DFT results

According to HSE06+D3, Sn₃SiS₄Se₄ (P2/m, monoclinic) (+1.5% biaxial strain in the (100) plane) has a theoretical direct gap E_g,dir of 1.751 eV, an E_strained − E_unstrained of 5.103 meV per atom and an average in-plane stress (tensile positive) of 2.237 GPa. As measured, unstrained AgAlS2 (I-42d) has a band gap of 3.13 eV (single crystal, room-temperature gap). According to optB88-vdW, silver thioaluminate (AgAlS₂) (Pna2₁, orthorhombic) (+3% uniaxial strain along [001], other dimensions held) has a theoretical direct gap E_g,dir of 2.129 eV. According to evGW@r²SCAN, C₄H₁₁NO₂Se (Pmn2₁, orthorhombic) has a theoretical direct gap E_g,dir of 8.076 eV. According to DFT-HSE06, K2ZrTiO6 (Cm) (+0.8% uniaxial strain along [100]) has a theoretical direct gap E_g,dir of 4.067 eV, an E_strained − E_unstrained of 0.284 meV per atom and a uniaxial stress (+ tensile, − compressive) of 0.863 GPa. At the DFT-r2SCAN level, GeSc₄Se₇ (P3̄m1, trigonal) shows a theoretical direct gap E_g,dir of 1.679 eV. Experiment gives Ga3AlN4 (alloy, P63mc) a band gap of 3.95 eV (film, 106 nm, 300 K, spectroscopic ellipsometry). According to HSE06@PBE, Ga₃AlN₄ (P3m1, trigonal) (-0.8% uniaxial strain along [0001]) has a theoretical direct gap E_g,dir of 3.652 eV. At the GW (G0W0 from r²SCAN) level, BaAl₂HfO₆ (P4/mmm, tetragonal) shows a theoretical direct gap E_g,dir of 4.225 eV. According to DFT-HSE06, Li2Ti7Nb6O30 (P3) has a theoretical direct gap E_g,dir of 3.941 eV. At the M05-2X level, GaBP₂ (P4̄m2, tetragonal) (on the lattice of GaBAs2) shows a theoretical direct gap E_g,dir of 3.829 eV. According to vdW-DF2, CdI2-type silicon(IV) sulfide (+6.75% shear strain between [0001] and [11-20]) has a theoretical direct gap E_g,dir of 1.867 eV. At the DFT-HSE06 level, Mg₂Pb₂S₂TeSe (Pm, monoclinic) shows a theoretical direct gap E_g,dir of 2.283 eV and a median optical excitation energy of 5.204 eV. In experiments on unstrained SnTe (rock salt, Fm-3m), the band gap is 0.18 eV. According to r²SCAN-L, stannous telluride (SnTe) (Pnma, orthorhombic) (+1.6% biaxial strain in the (100) plane) has a theoretical direct gap E_g,dir of 0.827 eV. According to DFT-HSE06, Sn₃GeTe₄ (P2/c, monoclinic) (+1.5% uniaxial strain along [001]) has a theoretical direct gap E_g,dir of 0.417 eV and a median optical excitation energy of 1.799 eV. At the PBE0@PBE level, WTeO₆ (P2/m, monoclinic) shows a theoretical direct gap E_g,dir of 3.498 eV. According to GW (G0W0 from r²SCAN), ZrSeTe (I2₁2₁2₁, orthorhombic) has a theoretical direct gap E_g,dir of 2.522 eV and a median optical excitation energy of 4.914 eV. At the evGW0@r²SCAN level, MgZnC₂N₄ (R3̄m, rhombohedral) shows a theoretical direct gap E_g,dir of 5.466 eV. At the DFT-r2SCAN level, HgWF₆ (R3̄m, rhombohedral) shows a theoretical direct gap E_g,dir of 1.313 eV. At the DD-RSH-CAM level, ZnSnSSe (P6₃mc, hexagonal) shows a theoretical direct gap E_g,dir of 1.555 eV and a median optical excitation energy of 4.984 eV. At the DFT-PBEsol level, HfTi₇N₈O₄ (Imm2, orthorhombic) (on the lattice of HfZr7N8O4) shows a theoretical direct gap E_g,dir of 0.839 eV. According to DFT-HSE06, Ag₄SiGeS₆ (Cm, monoclinic) (at 2 GPa) has a theoretical direct gap E_g,dir of 2.339 eV. According to DFT-HSE06, BaMgSeSO₈ (R3, rhombohedral) (at 5 GPa) has a theoretical direct gap E_g,dir of 6.699 eV. According to DFT-PBEsol, K₂CaPbBr₆ (Fm3̄m, cubic) has a theoretical direct gap E_g,dir of 3.594 eV. According to OFR2, dicobalt trioxide (Co₂O₃) (Ia3̄, cubic) has a theoretical direct gap E_g,dir of 0.551 eV. According to rVV10, C₄H₇N₃Te₂ (P2₁/c, monoclinic) (remark: doubtful: the cells may differ in a second way, such as a distortion that only some of them made, so their differences needn't come from the stated change) has a theoretical direct gap E_g,dir of 0.223 eV. At the DFT-HSE06 level, Cd₂InSbO₆ (R3, rhombohedral) (+2.25% uniaxial strain along [0001]) shows a theoretical direct gap E_g,dir of 2.305 eV, an E_strained − E_unstrained of 2.805 meV per atom and a uniaxial stress (+ tensile, − compressive) of 3.370 GPa. At the DFT-r2SCAN level, Ca₂LaNbO₆ (P2₁/c, monoclinic) shows a theoretical direct gap E_g,dir of 4.011 eV. In experiments on MgTe (F-43m), the band gap is 3.67 eV (2 K). According to DFT (LDA), B1 magnesium telluride has a theoretical direct gap E_g,dir of 2.150 eV. According to evGW0@r²SCAN, MgZn₃Se₂Te₂ (Cmm2, orthorhombic) has a theoretical direct gap E_g,dir of 2.473 eV. According to DFT-HSE06, Lu₂YAlO₆ (R3̄, rhombohedral) has a theoretical direct gap E_g,dir of 5.660 eV. At the r²SCAN+rVV10 level, LaLuAl₂O₆ (P4/mmm, tetragonal) shows a theoretical direct gap E_g,dir of 4.193 eV. According to r²SCAN+D3(BJ), C10H10Cl2HgN6O2 (P-1) has a theoretical direct gap E_g,dir of 2.651 eV. According to DFT-HSE06, Ga4B3P7 (Imm2) (on the lattice of Al4B3P7) has a theoretical direct gap E_g,dir of 1.629 eV.